Al3NP2 (Imm2, No. 44) / SCAN / theoretical min. direct gap 0.655 eV
B2 ZrRu (Pm-3m, No. 221) / MACE-MPA-0 (machine-learned potential) / V/N 17.6 Å³/atom [expt.: volume 17.16 Å³/atom (diffraction)]
HfZrC2 (P4/nmm) / GGA-PBE / formation energy from the elements -0.96 eV/atom
Mo, under 7.5 GPa pressure / PET-OMAD-S (machine-learned potential) / V/N 14.9 Å³/atom [expt.: Mo (Im-3m) at ambient pressure: volume 15.58 Å³/atom (diffraction)]
GaSb, +1.5% [111] uniaxial strain / GGA-PBEsol / bulk modulus 49 GPa [expt.: unstrained GaSb (F-43m): bulk modulus 56 GPa (polycrystal, 298 K)]
GaBP2 (R3m, No. 160) / GGA-PBEsol / bulk modulus 112 GPa
Sr2SO (P4/mmm, No. 123) / GGA-PBEsol / bulk modulus 64 GPa
CuNa2KO2 (I4mm, No. 107) / r²SCAN / cell length a 4.342 Å / cell length c 10.64 Å / density ρ 2.989 g cm⁻³ / average distance from each atom to its closest neighbor 2.111 Å / min. O–1NN distance 1.790 Å / longest O–X distance (X = first-shell neighbor) 1.801 Å
PbAu3 (Pm-3m, No. 221), lattice parameters set to Pd3Pb values / vdW-DF / density of states within about 0.2 eV of the Fermi energy 0.312 states/eV per atom
delta-SnAu, +1.6% biaxial strain parallel to (11-20) / GGA-PBEsol / electron-phonon interaction constant lambda 0.493 / electron mean free path at 300 K 10.36 nm
ordered AlSb0.75P0.25 (P-43m, No. 215) / GGA-PBEsol / average κL at 300 K 27.01 W/(m K) / average κL at 300 K (isotopically pure) 27.75 W/(m K)
cubic AlP, -2% [001] uniaxial strain / GGA-PBEsol / lowest ω_opt(Γ) (< 0 if imaginary) 433.9 cm^-1 / average κL at 300 K 84.77 W/(m K) / phonon thermal conductivity perpendicular to the c-axis at 300 K 86.70 W/(m K) / c-axis phonon thermal conductivity κph at T = 300 K 80.91 W/(m K) / average κL at 300 K (isotopically pure) 84.77 W/(m K) [expt.: unstrained AlP (F-43m): thermal conductivity 0.9 W/(cm K) (300 K); unstrained AlP (zincblende, F-43m): thermal conductivity 90 W/(m K) (298 K), thermal conductivity 0.9 W/(cm K)]
Ni2TiB (Fm-3m, No. 225) / SevenNet-0 (machine-learned potential) / formation energy from the elements -0.17 eV/atom
CuAu-ordered GaAlN2 (P-4m2) / GGA-PBE / hole effective mass (harmonic mean over directions) 0.519 mₑ
BaAlSi (P-6m2), on the lattice of BaAlGe / GGA-PBEsol / density of states within about 0.2 eV of the Fermi energy 0.574 states/eV per atom / average Fermi velocity 4.219 10⁵ m/s / isotropic shear modulus μ (Hill approximation) 37.15 GPa / Young's modulus (Voigt–Reuss–Hill average) 88.09 GPa / elastic constant C11 110.3 GPa / elastic constant C12 28.74 GPa
marcasite-type RuAs2 / GGA-PBE / hole effective mass (harmonic mean over directions) 0.288 mₑ
Nb2CGa MAX phase (P6_3/mmc, No. 194) / GGA-PBE / density of states within about 0.2 eV of the Fermi energy 0.433 states/eV per atom
c-BAs, -1.2% biaxial strain parallel to (110) / PBEsol on HSE06 bands+SOC / directionally averaged electron mobility at 300 K 1466 cm2/V·s / average electron mobility μe parallel to the strain plane at 300 K 1005 cm2/V·s / μe at 300 K (⊥ strained plane) 2386 cm2/V·s / isotropically averaged hole mobility (T = 300 K) 3611 cm2/V·s / average hole mobility in the strained plane at 300 K 4400 cm2/V·s / mobility of holes along the normal to the strained plane at T = 300 K 2031 cm2/V·s
ordered Cd0.5Mg0.5Se (P3m1, No. 156) / PET-OMAD-S (machine-learned potential) / isotropic shear modulus μ (Hill approximation) 12.69 GPa / Young's modulus (Voigt–Reuss–Hill average) 34.94 GPa / elastic constant C11 65.42 GPa / elastic constant C12 42.05 GPa / elastic constant C13 34.54 GPa / elastic constant C33 73.29 GPa
rock-salt ZrC (Fm-3m, No. 225), +3% biaxial strain parallel to (001) / LDA / density of states within about 0.2 eV of the Fermi energy 0.149 states/eV per atom / E_strain 35.77 meV atom⁻¹ / mean biaxial stress (tension positive) 14.94 GPa
wurtzite BP / HSE / theoretical min. direct gap 3.669 eV [expt.: BP (F-43m): smallest direct gap 4.25 eV (film, photo- and electroreflectance)]
ordered Sc0.5Ga0.5N (P3m1, No. 156), under 5 GPa pressure / PET-OMat-S (machine-learned potential) / V/N 12.8 Å³/atom
NiHfGe (F-43m, No. 216) / PET-OMat-S (machine-learned potential) / isotropic shear modulus μ (Hill approximation) 84.47 GPa / Young's modulus (Voigt–Reuss–Hill average) 211.4 GPa / elastic constant C11 252.1 GPa / elastic constant C12 86.60 GPa / elastic constant C44 85.65 GPa / Poisson's ratio (Hill) 0.251
NbHfSi (P3m1, No. 156) / LDA / V/N 18.1 Å³/atom